compound, symmetry, lab value, theory, remark, E_form [eV per atom]
C16 Al2Cu, -, formation enthalpy = -40.2 kJ/mol (θ), AM05, doubtful: it includes the strain energy of another functional's geometry, -0.13
As3Sn4, R-3m, -, DFT (LDA), doubtful: it includes the strain energy of another functional's geometry, -0.03
tetragonal perovskite strontium tin oxide, -, -, SevenNet-l3i5 (machine-learned potential), -, -2.21
ordered Ge1.5Si1.5N4, R3, -, MACE-MPA-0+D3(BJ) (machine-learned potential), -, -0.64
ordered In0.2Ga0.2Al0.6As, Cm, -, DFT-r2SCAN, doubtful: it includes the strain energy of another functional's geometry, -0.54
Al4NP3, P-43m, -, DFT-PBEsol, -, -0.64
SnGe5N8, Pm, -, DFT (LDA), doubtful: it includes the strain energy of another functional's geometry, -0.28
SSeZr, P3m1, -, DFT (LDA), doubtful: it includes the strain energy of another functional's geometry, -1.52
rhombohedral gallium trifluoride, -, "formation enthalpy = -1160 kJ/mol (298 K, thermochemical tables)", DFT-PBE, -, -2.57
PbSe2Sn3Te2, I4/mmm, -, MS2, doubtful: it includes the strain energy of another functional's geometry, -0.33
BaTe2O6, Cmcm, -, DFT-PBEsol, -, -1.60
Al6PSb5, Cm, -, MACE-MPA-0+D3(BJ) (machine-learned potential), -, -0.14
C4Cs4CuIr, P-3m1, -, DFT-PBEsol, -, 0.21
BiCuInZr, P4/nmm, -, DFT-PBE, -, -0.13
HfTi2, P-6m2, -, PBE+rVV10L, doubtful: it includes the strain energy of another functional's geometry, 0.09
Cd5MgO6, P31m, -, DFT-PBEsol, -, -1.30
LaYScTl9, P3m1, -, MACE-MPA-0 (machine-learned potential), -, -0.23
BrNb4P, P4mm, -, MACE-MPA-0 (machine-learned potential), -, -0.36
AgCdSb3, I4mm, -, DFT (LDA), -, 0.16
Ge2NiPt, Pmc2_1, -, MACE-MPA-0 (machine-learned potential), -, -0.38
zincblende zinc(II) sulfide, -, "formation enthalpy = -206 kJ/mol (sphalerite, 298 K)", MACE-MPA-0+D3(BJ) (machine-learned potential), -, -0.87
SrPdCdGa2, P4/nmm, -, DFT-PBEsol, -, -0.56
AlGa5As6, P31m, -, PET-OMAD-S (machine-learned potential), -, -0.33
rocksalt titanium mononitride, -, "formation enthalpy = -338.1 kJ/mol (cubic, 298 K)", DFT-PBEsol, -, -2.19